[DFT (r2SCAN)] double perovskite Ba2LuRuO6: computed Eg^dir = 1.06 eV
[DFT (r2SCAN)] orthorhombic tungsten trioxide (Pnma): computed Eg^dir = 1.30 eV, computed Eg (with SOC) = 1.17 eV; vs lab value: WO3 (P21/c): smallest direct gap 3.5 eV (direct optical gap, photoelectrochemical); WO3 (monoclinic, P21/c): band gap 2.8 eV
[r2SCAN+U] MnTi(BO3)2 (R-3): computed Eg^dir = 2.37 eV
[DFT (r2SCAN)] trigonal Sr5Nb4O15 (P-3m1): computed Eg^dir = 3.20 eV; vs lab value: Sr5Nb4O15 (P-3c1): band gap 4.04 eV (powder, diffuse reflectance onset)